- FeCoPCl (space group Pmm2, orthorhombic): r2SCAN+rVV10 volume 16.0 Å^3/atom
- ZrCoNiZn (space group F222, orthorhombic), biaxial ε∥ = -1.5%, (110) plane: DFT (r2SCAN) volume 13.5 Å^3/atom
- SrCa5Pt3Li3 (space group Cm), at 1 GPa: hybrid DFT (HSE06) volume 27.7 Å^3/atom
- CrCo₄Ga₃ (space group P4/mmm, tetragonal), 16 GPa: PET-OMat-S (machine-learned potential) volume 11.0 Å^3/atom
- La₃AsS₃ (space group P2₁/m, monoclinic), +0.8% [001] uniaxial strain: DFT (r2SCAN) volume 29.3 Å^3/atom
- CdHg₃S₄ (space group R3m, rhombohedral): DFT (r2SCAN) volume 26.0 Å^3/atom
- HfSnO4 (space group Pmn21), +2% uniaxial strain along [001]: DFT (LDA) volume 12.2 Å^3/atom
- TaRhNi₂ (space group P4/mmm, tetragonal): DFT (r2SCAN) volume 12.9 Å^3/atom
- CAl₄Cl₆O (space group R3m, rhombohedral): r2SCAN+rVV10 volume 25.7 Å^3/atom
- Bi₂AsSeCl (space group I-4m2, tetragonal), 1 GPa: DFT-PBEsol volume 26.5 Å^3/atom
- BeSe₂ (space group Pnnm, orthorhombic): PET-MAD-S 1.6 (machine-learned potential) volume 17.8 Å^3/atom
- Pt6CdAl (space group P4/mmm): DFT-PBEsol volume 15.2 Å^3/atom
- μ-phase Ta₇Fe₆: PET-OMat-S (machine-learned potential) volume 14.6 Å^3/atom
- C₁₆H₈N₂ (space group P-1, triclinic), 1 GPa: rVV10 volume 9.5 Å^3/atom [experiment: C16H8N2 (P-1) at ambient pressure: volume 10.38 Å³/atom (103 K, diffraction)]
- InAl3P3As (space group P3m1): hybrid DFT (HSE06) volume 22.3 Å^3/atom
- Ni₇Sn (space group Fm-3m, cubic), 1.5 GPa: DFT-PBEsol volume 11.4 Å^3/atom